According to PBEsol, the (100) facet of Li2GeO3 (Cmc21, no. 36) (4.8 Å thick) has an electron affinity χ of 2.20 eV.
At the PBEsol level, the (010) facet of MgPbS2 (Pmmn, no. 59) (8.5 Å thick) shows an E_vac − E_VBM of 4.51 eV.
At the optB88-vdW level, Si4CGe3 (Amm2, no. 38) shows a DOS within ~0.4 eV of EF of 0.139 states/eV per atom.
According to PBE+D3(BJ), an isolated sheet of 3R-InSe (2 layers thick) has an avg. NN distance rNN of 2.662 Å, a z_max − z_min of the atomic positions of 13.70 Å and an average interlayer spacing of 8.322 Å.
At the PBE level, the (11-20) facet of InAl2P3 (P3m1, no. 156) (8.0 Å thick) shows an electron affinity χ of 4.14 eV.
According to PBE, Y3Ti3Al2C2 (Cmm2, no. 35) has a unit-cell edge length a of 6.415 Å, a b of 6.417 Å and a cell parameter along the c axis of 9.121 Å.
At the PBEsol level, a (001) slab of RbBr (≈10 Å thick, Rb → K substitution at the outermost Rb sites) shows an avg. NN distance rNN of 3.316 Å, a z_max − z_min of the atomic positions of 6.742 Å and a distance from a substituted site to the nearest host atom in the film of 3.261 Å.
At the r2SCAN+rVV10 level, an O-for-F substitution (O_F) in PbFCl (Pmmn, no. 59) (-2% biaxial strain in the (100) plane, 1/8 doping) shows a net magnetic moment of the simulation cell (spin only) of 1 Bohr magnetons and a maximum spin magnetic moment on a single atom of 0.432 Bohr magnetons.
At the PBE level, Ti3Co2PdGe3 (Amm2) shows a theoretical band-gap energy of 0.00 eV.
At the PBE+D3(BJ) level, a neutral H interstitial defect (H_i) in HfSe2 (P-3m1, no. 164) (27-atom supercell at -1.5% (0001) epitaxial strain) shows a displacement d_max of the most displaced host atom of 0.170 Å.
Experimentally, SmCd (Pm-3m) has a volume of 26.81 Å³/atom (diffraction). At the PBEsol level, CsCl-type SmCd shows a volume of 27.7 Å³/atom.
At the r2SCAN+D4 level, the (100) surface of KAgTe (P4/nmm) (9.4 Å film) shows an E_vac − E_VBM of 3.65 eV.
According to revPBE, the (111) facet of LiAu3 (Pm-3m, no. 221) (4.6 Å thick) (remark: doubtful) has a DOS within ~0.2 eV of EF of 0.201 states/eV per atom.
According to rev-vdW-DF2, an isolated sheet of CdI2-type MnI2 (2 layers thick) (remark: not the ground state) has a magnetization M of 1.67 μB/atom.
At the SCAN level, a Pb-for-In substitution (Pb_In) (site 1 of 2) in ordered InAl0.5Ga0.5S3 (R3, no. 146) (sublattice concentration 1/6) (remark: doubtful: it includes the strain energy of another functional's geometry) shows a substitutional energy of 1.65 eV.
At the MACE-MPA-0 (machine-learned potential) level, CsPbBrCl2 perovskite (P4/mmm, no. 123) (remark: doubtful: the cell and its end members may not have kept one structure) shows a CsPbBr3–CsPbCl3 mixing energy (Pm-3m endmembers as reference) of 1.251 meV/atom.
At the LDA+U level, a sheet of CuSnO2 (P4mm) (1 layer) (remark: doubtful) shows a DOS within ~0.2 eV of EF of 0.242 states/eV per atom.
According to PBEsol, a neutral O monovacancy (V_O) (site 1 of 4) in LaYTa2O8 (C2, no. 5) (24-atom supercell, referenced to the pure elements) has a formation enthalpy of 6.06 eV.
According to revTPSS, the (001) facet of W2MoSiGe5 (C2, no. 5) (13.5 Å thick) (remark: doubtful: it includes the strain energy of another functional's geometry) has a specific surface energy of 1.55 J m-2.
At the PBEsol level, a Zr-for-Hf substitution (Zr_Hf) (next to 6 N) in TiHfCN (R3m, no. 160) (12.5% Zr doping) shows a DOS within ~0.4 eV of EF of 0.279 states/eV per atom.
According to PBEsol, In3PAs2 (I-4m2, no. 119) has a lowest ω_opt(Γ) (< 0 if imaginary) of 48.58 1/cm.
According to LDA, RbBS3 (P21/c) has an electron effective mass m* of 1.56 m₀.
According to PBEsol, the (100) surface of W2MoGe2Si4 (Fmm2) (6.9 Å film) has a DOS within ~0.2 eV of EF of 0.738 states/eV per atom.
At the vdW-DF-cx level, Se substituting for O (next to 2 Nb and 1 W) in Nb2WVO8 (P2/m) (1 in 16) shows a DOS within ~0.4 eV of EF of 0.512 states/eV per atom, a DOS spin polarization near EF of 30.61 %, a net magnetic moment of the simulation cell (spin only) of 4.008 Bohr magnetons and a maximum spin magnetic moment on a single atom of 1.479 Bohr magnetons.
According to PBE, the (100) facet of Co2NiSi6 (I4/mmm, no. 139) (7.6 Å thick) has a specific surface energy of 1.58 J m-2.
At the SevenNet-0 (machine-learned potential) level, Y2PS (P4/mmm, no. 123) shows a Voigt–Reuss–Hill shear modulus of 40.33 GPa, a VRH Young's modulus of 105.3 GPa and an YS–YP mixing energy (Fm-3m endmembers as reference) of -72.69 meV/atom.
At the HSEsol level, a neutral In monovacancy (V_In) (next to 2 As and 2 P) in ordered InP0.25As0.5Sb0.25 (Pmm2, no. 25) (32 atoms per supercell) (remark: doubtful) shows a net magnetic moment of the simulation cell (spin only) of 3 Bohr magnetons.
At the LDA level, ZrSnGeSi3N8 (R3m, no. 160) (remark: doubtful: it includes the strain energy of another functional's geometry) shows a Sn2GeSi3N8–Zr2GeSi3N8 mixing energy (R3m endmembers as reference) of 12.09 meV/atom.
At the LAK level, the (11-20) facet of RbYS2 (R-3m, no. 166) (8.2 Å thick) shows an electron affinity χ of 1.84 eV.
At the PBEsol level, GaAlNP (P3m1) (remark: without LO-TO splitting) shows a highest Γ-point phonon frequency of 664 1/cm.
At the r2SCAN level, the (11-20) facet of AlBN2 (P3m1, no. 156) (10.0 Å thick) shows an electron affinity χ of 2.21 eV.
According to PBEsol, the (0001) facet of Zr3CN (R-3, no. 148) (10.5 Å thick) has a DOS within ~0.2 eV of EF of 0.729 states/eV per atom.